Calculated properties

antifluorite Mg2Sn (Fm-3m) / TPSS / volume: 26.0 Å³/atom; vs measured: volume 25.80 Å³/atom (diffraction)
tetragonal BeTeO4 (I-4) / LDA / hole mass (harmonic mean over directions): 2.246 m_e
cubic perovskite BaTiO3, [001] axis strained uniaxially by -1% / GW (G₀W₀@PBE) / calculated band gap: 3.02 eV; vs measured: unstrained BaTiO3 (Pm-3m): band gap 3.41 eV (thermal gap from high-temperature equilibrium conductivity (above 600 C), conductivity minimum vs PO2)
InGa2N3 (P3m1), +1.2% uniaxial strain along [1-100] / PBEsol / volume: 12.8 Å³/atom
tetragonal SmVO4 (I41/amd) / PBE+U / lattice constant a: 7.353 Å / lattice constant c: 6.443 Å; vs measured: a = 7.24, c = 6.36 Å (diffraction)
CsCl-type MgPd / PBEsol / bulk modulus: 105 GPa
monoclinic Ta2WPtSi4 (Pm), [010] axis strained uniaxially by +1.5% / r2SCAN / density of states within about 0.2 eV of the Fermi level: 0.544 states/eV per atom
monoclinic CoPtSi2 (P21), under biaxial strain of +1.5% in the (010) plane / PBEsol / longest distance from Si to its first shell of neighbours: 3.122 Å / strain normal to the (010) plane: -1.903 %
SnCdSSe, isolated sheet, in-plane strain: +1.6%, biaxial / LDA / energy relative to the unstrained cell: 1.874 meV/atom / mean in-plane stress, positive in tension: 0.430 N/m
hexagonal NaMo3Se3 (P63/m) / PBE / volume: 21.8 Å³/atom
rhombohedral Ca3ScFeO6 (R-3c) / r2SCAN / largest spin moment on one atom: 4.040 μB
Y2Te2Se, sheet / PBEsol / calculated smallest direct gap: 1.448 eV